Calculated properties

CdZnSe2 (space group P3m1) / PBEsol+D3(BJ) / theoretical lowest direct bandgap 0.584 eV; vs measured: CdZnSe2 (alloy, F-43m): band gap = 2.1 eV (experimental value quoted from Adachi's 2009 compilation)
C7H6ClNO2 (space group P-1, triclinic) / HSE06+D3 / volume 11 Å³ per atom; vs measured: volume = 10.99 Å³/atom (293 K, diffraction)
CrPt12Zn3 (space group P4/mmm, tetragonal) / PET-OMat-S (machine-learned potential) / lowest q = 0 optical phonon frequency ν_opt (minus sign if imaginary) 39.29 cm^-1
CuPdAu7 (space group P312, trigonal) / AM05 / electronic DOS in a window of about ±0.4 eV centered on the Fermi energy 0.330 states/eV per atom
Na2HCl (space group P4/mmm, tetragonal) / GGA-PBEsol / formation energy per atom -1.0 eV/atom
Ta2CrMn3 (space group R-3m, rhombohedral), parallel magnetic moments / AM05 / magnetic moment 0.4 μB/atom
Mo2Re2FeCoGa2 (space group P-4m2, tetragonal) / vdW-DF-cx / electronic DOS in a window of about ±0.2 eV centered on the Fermi energy 0.655 states/eV per atom / spin polarization P close to the Fermi level 19.83 % / maximum atom-resolved spin moment 0.610 μB
Ca3In2O6 (space group I4/mmm, tetragonal) / r2SCAN-L / absorption edge at α = 10 μm⁻¹ 4.009 eV / optical reflectivity at a wavelength of 589 nm 14.46 % / optical constant n at 589 nm 2.227 / extinction coefficient κ (λ = 589 nm) 0.017 / optical constant n at 193 nm 2.272 / extinction coefficient κ (λ = 193 nm) 1.240
Na2HI (space group P4/mmm, tetragonal) / PBEsol+D3 / electron band mass 0.41 m_e
MgScTi4Ni6 (space group I4/mmm, tetragonal), uniaxial [110] strain of -0.8% / r²SCAN / lattice parameter a 4.267 Å / c-axis length 18.43 Å / crystal density 6.066 g/cc / ⟨dNN⟩ 2.548 Å / shortest bond length from Ni to its first coordination sphere 2.461 Å / longest Ni–neighbour distance in the first coordination sphere 3.036 Å
CdGa3 (space group Cmmm), -1% uniaxial strain along [010] / r²SCAN / lattice parameter a 6.335 Å / lattice parameter b 8.225 Å / c-axis length 2.918 Å / crystal density 7.023 g/cc / ⟨dNN⟩ 2.918 Å / shortest bond length from Ga to its first coordination sphere 2.918 Å
RbAuF6 (space group R-3, rhombohedral), (0001) plane strained biaxially by -0.5% / r²SCAN / E(ε) − E(0) 0.421 meV atom⁻¹ / average in-plane stress (tensile positive) -0.289 GPa
In5BAs6 (space group Pm, monoclinic), (001) plane strained biaxially by -1% / r²SCAN / lattice parameter a 7.174 Å / lattice parameter b 4.128 Å / c-axis length 10.29 Å / crystal density 5.639 g/cc / ⟨dNN⟩ 2.443 Å / shortest bond length from In to its first coordination sphere 2.557 Å
La3Fe2N6 (space group I4/mmm) / PET-OMat-S (machine-learned potential) / lowest q = 0 optical phonon frequency ν_opt (minus sign if imaginary) 82.20 cm^-1
Ta2AgCo3Ni2 (space group Cmmm) / mBEEF / theoretical band gap 0.0 eV
ordered Sr0.5Ca0.5AgO2 (space group C2/m, monoclinic) / SevenNet-0+D3(BJ) (machine-learned potential) / bulk modulus K 87 GPa